- wurtzite ZnSe, -1.5% uniaxial strain along [1-100]: HISS volume per atom 22.6 Å3/atom [experiment: unstrained ZnSe (P63mc): volume = 22.39 Å³/atom (diffraction)]
- YTaO4 (space group Cmc21, No. 36), +3% uniaxial strain along [001]: DFT-r2SCAN volume per atom 13.3 Å3/atom [experiment: unstrained YTaO4 (P2/c): volume = 12.25 Å³/atom (diffraction)]
- LuFeSi (space group P4/nmm, No. 129): DFT-PBEsol volume per atom 16.2 Å3/atom
- CaLaPt2Ni6B2 (space group P6/mmm, No. 191), -2% biaxial strain in the (0001) plane: DFT-PBEsol volume per atom 12.9 Å3/atom
- Nb2WCo4Cu (space group Pmmm): DFT-r2SCAN volume per atom 12.7 Å3/atom
- Fe2PtCu8 (space group C2/m, No. 12): PET-OMat-S (machine-learned potential) volume per atom 12.2 Å3/atom
- cubic CdSe (space group F-43m, No. 216), +0.8% biaxial strain in the (110) plane: AM05 volume per atom 28.8 Å3/atom [experiment: unstrained CdSe (P63mc): volume = 28.05 Å³/atom (diffraction)]
- AgIn5 (space group Cmmm, No. 65), +0.8% biaxial strain in the (100) plane: DFT-r2SCAN volume per atom 24.5 Å3/atom